Crystal, Space group, Case, experiment, Theory, Remark, Calculated lowest direct bandgap [eV]
orthorhombic SrCd2O3, "Cmmm, No. 65", on the lattice of SrCu2O3, -, HSE12s, doubtful, 0.747
rhombohedral CaLaBiTe, "R3m, No. 160", -, -, HSE06 hybrid DFT, -, 1.439
high-pressure delta-vanadium(V) oxide, -, "+4.5% biaxial strain in the (010) plane, other dimensions held", "unstrained V2O5 (Pmmn): smallest direct gap = 2.3 eV (powder, diffuse reflectance)", AM05, -, 1.567
orthorhombic Sc2S2Te, "Immm, No. 71", +3% biaxial strain in the (100) plane, -, DFT-LDA, -, 0.971
tetragonal CsRb3S2, "P-4m2, No. 115", -, -, HSE06 hybrid DFT, -, 2.865
rhombohedral ScAlN2, "R-3m, No. 166", -1.6% uniaxial strain along [11-20], -, HSE06 hybrid DFT, -, 3.843
tetragonal Pb3Sn2SeTe4, "I4mm, No. 107", +1.2% uniaxial strain along [100], -, r2SCAN+rVV10, -, 0.288
monoclinic BaSrScNbO6, "Cm, No. 8", -, -, HSE06 hybrid DFT, -, 4.403
rhombohedral Pb2TeCl2, "R-3m, No. 166", -, -, DD-RSH-CAM, -, 2.651
rock-salt MgSe, Fm-3m, -1% uniaxial strain along [111], "unstrained MgSe (zincblende, F-43m): band gap = 4.0 eV", DFT-LDA, -, 2.526
monoclinic KH2N, "P2_1/m, No. 11", -, -, HSE06 hybrid DFT, -, 3.610
monoclinic Ba2SrPbTe4, "P2/m, No. 10", -, -, vdW-DF3-opt1, -, 1.756
1T-tin disulfide, -, "+1.6% biaxial strain in the (10-10) plane, other dimensions held", "unstrained SnS2 (CdI2 type (C6), P-3m1): smallest direct gap = 2.88 eV (direct transition, optical absorption)", r2SCANh, -, 2.795
trigonal Sn2PtSSe5, "P3m1, No. 156", at 2 GPa, -, B3LYP, -, 1.947
rhombohedral Ga4Al3P4As3, "R3m, No. 160", -, -, HISS, -, 2.436
rhombohedral MgHfN2, "R-3m, No. 166", -, -, DD-PBE0, -, 3.284
orthorhombic Pb8SSe6Te, "Cmmm, No. 65", -, -, vdW-DF-cx, -, 0.421
wurtzite ZnSe, P63mc, -, "band gap = 2.8 eV (wurtzite, 0 K, direct)", HSE06 hybrid DFT, -, 2.475
Hg2Zn3S2Se3, R3m, -, -, r2SCAN meta-GGA, -, 0.342
tetragonal InPS4, "I-4, No. 82", +1.5% uniaxial strain along [001], unstrained InPS4 (I-4): band gap = 3.44 eV, HSE06 hybrid DFT, -, 3.651
rhombohedral Mg2Cd2ZnTe5, "R3m, No. 160", -, -, DFT-LDA, -, 0.875
monoclinic monocalcium aluminate (CaAl2O4), "P2_1/m, No. 11", +2.4% uniaxial strain along [100], -, HSE06 hybrid DFT, -, 6.844
trigonal SrMg2N2, "P-3m1, No. 164", +1% biaxial strain in the (0001) plane, -, TPSS, -, 1.854
tetragonal Rb2NbSeCl5, "I4mm, No. 107", -, -, HSE06 hybrid DFT, -, 2.612